Benchmark for NaInSe2 (R-3m)

Volume. Calculations give 23.66 Å³/atom with r²SCAN+rVV10, 24.07 Å³/atom with vdW-DF3-opt2, 24.08 Å³/atom with r2SCAN, 23.82 Å³/atom with MS2, 23.7 Å³/atom with r²SCAN+D4, 24.97 Å³/atom with PET-OMat-S (machine-learned potential), 23.8 Å³/atom with PBEsol, 24.12 Å³/atom with AM05, 24.92 Å³/atom with PBE, 24.13 Å³/atom with HSE06, 24.67 Å³/atom with LAK, 23.12 Å³/atom with LDA, 25.04 Å³/atom with rVV10 and 24.08 Å³/atom with PBE0. In the lab it is 23.79 Å³/atom (diffraction).

Lattice constant c. Calculations give 20.91 Å with optB86b-vdW, 20.98 Å with rVV10, 20.64 Å with r²SCAN+D3, 20.85 Å with LAK, 20.79 Å with SCAN, 21.17 Å with PBE, 20.86 Å with MS2, 20.49 Å with revPBE+D3, 20.65 Å with PBE+D3, 20.9 Å with PBEsol, 21.46 Å with BLYP, 20.94 Å with PBE0, 20.86 Å with r2SCAN and 20.85 Å with r²SCANh. In the lab it is 20.89 Å (CsCl2I type).

Lattice constant a. Calculations give 3.928 Å with LDA, 3.983 Å with AM05, 3.953 Å with HSEsol, 3.989 Å with r²SCANh, 4.038 Å with PBE, 4.004 Å with optB86b-vdW, 3.991 Å with HSE06, 3.989 Å with vdW-DF-cx, 3.972 Å with PBEsol, 3.984 Å with r²SCAN+D4, 3.992 Å with PBE0, 3.996 Å with r2SCAN, 4.067 Å with rVV10 and 3.978 Å with r²SCAN+rVV10. In the lab it is 3.972 Å (CsCl2I type).